HSE06 hybrid DFT run on Bi₂Fe₄O₉ (#55) (remark: not the ground state) finished: theoretical width of the largest electronic gap close to EF = 2.809 eV, theoretical E_LUMO − E_HOMO = 2.809 eV, maximum atom-resolved spin moment = 4.256 μ_B [experimental value: optical gap 2.13 eV (mullite-type, powder, direct transition, calcined above 873 K, diffuse reflectance), ordered moment 3.52 μB (single crystal, for Fe, 15 K, single-crystal neutron diffraction)]
PET-OMat-S (machine-learned potential) run on Fe₄CoPt₃ (#139) finished: C44 = 99.65 GPa, Voigt-Reuss-Hill Poisson ratio ν_VRH = 0.327, polycrystalline longitudinal sound velocity = 4.535 km s⁻¹, polycrystalline transverse sound velocity = 2.298 km s⁻¹, Debye temperature from elastic constants = 323.0 K
SCAN+rVV10 run on Ga₇AsSb₆ (#44), neutral V_Ga (site 1 of 4), 28-atom cell, from the pure elements (remark: doubtful: it includes the strain energy of another functional's geometry) finished: E_f = 2.27 eV
OFR2 run on Mg₄SiGeO₈ (#26) (remark: doubtful: it includes the strain energy of another functional's geometry) finished: formation enthalpy = -2.62 eV atom⁻¹
DD-r2SCANH run on GeSiO₄ (#17), neutral V_O (next to 1 Ge and 1 Si), 24-atom cell finished: theoretical width of the largest electronic gap close to EF = 8.587 eV, theoretical E_LUMO − E_HOMO = 8.587 eV
r2SCAN meta-GGA run on Pt₅CdP (#123) finished: mean density of states in a window of roughly ±0.4 eV centred on EF = 0.408 states/eV per atom
PBEsol+DMFT run on Ti₃Pd₃GeSi₂ (#44) finished: maximum dynamically screened moment of a d shell in the paramagnetic state = 0.042 μ_B, largest instantaneous d-shell moment m_inst = 1.605 μ_B
r2SCAN meta-GGA run on Zr₃SnTe₈ (#186), neutral Arᵢ, 24-atom cell finished: mean density of states in a window of roughly ±0.4 eV centred on EF = 0.366 states/eV per atom
HSE06 hybrid DFT run on potassium silver trifluoride (#62) finished: mean density of states in a window of roughly ±0.4 eV centred on EF = 0.219 states/eV per atom
DFT (PBEsol) run on Zr₆PdTe₂ (#157), neutral V_Zr (12-fold site), 27-atom cell finished: mean density of states in a window of roughly ±0.4 eV centred on EF = 0.800 states/eV per atom
DFT-LDA run on RuNi2Al3 (P-3m1), neutral Ni vacancy, 36-atom cell finished: mean density of states in a window of roughly ±0.4 eV centred on EF = 0.470 states/eV per atom
DFT (PBEsol) run on ZrTiAs₂ (#186), Mo_Ti, 1 in 8 finished: substitution energy = 2.10 eV